formula; space group; system; lab value; theory; result
Ca₃Ga₂O₆; I4/mmm, #139; at 6 GPa; -; MS-PBEl; calculated smallest direct gap 2.925 eV
ScHfTaO₆; P4₂nm, #102; +1.5% uniaxial strain along [100]; -; evGW0@r²SCAN; calculated band gap 5.44 eV
BeZn₂CdTe₄; P4̄2m, #111; -; -; HISS; calculated smallest direct gap 2.616 eV
CaCuIn₂; Cmcm, #63; at 1 GPa; CaCuIn2 (Cmcm) at ambient pressure: volume 22.09 Å³/atom (diffraction); GGA-PBEsol; volume 21.2 Å³/atom
SrI2; P-62m; on the lattice of BaI2; -; DD-RSH-CAM+SOC; calculated smallest direct gap 4.515 eV
InAl3P2Sb2; Cmm2; -; -; PET-MAD-S 1.6 (machine-learned potential); "shear modulus (Hill average) 31.13 GPa; Young's modulus (Hill average) 79.75 GPa; Poisson's ratio (Hill average) 0.281; Vickers hardness (empirical estimate) 4.701 GPa; longitudinal speed of sound in a polycrystal 5.046 km/s; transverse speed of sound in a polycrystal 2.786 km/s"
ordered In₀.₅Ga₀.₂₅Al₀.₂₅As; P3m1, #156; on the lattice of In2GaAlP4; -; r2SCAN meta-GGA; calculated smallest direct gap 0.688 eV
VTa₃; P4/mmm, #123; -; -; MACE-MPA-0 (machine-learned potential); volume 17.1 Å³/atom
NiCu; P-6m2; on the lattice of PdCu; -; DFT-LDA; calculated band gap 0.00 eV
ZrMoN₂; Pmmn, #59; -; -; HISS+SOC; calculated band gap 0.00 eV
germanium(IV) sulfide (GeS₂); P4₂/nmc, #137; -; GeS2 (I-42d): volume 22.88 Å³/atom (diffraction); r²SCAN+D3(BJ); volume 22.1 Å³/atom
Zr₂CO; R3̄m, #166; at 6 GPa; -; MACE-MPA-0 (machine-learned potential); volume 12.4 Å³/atom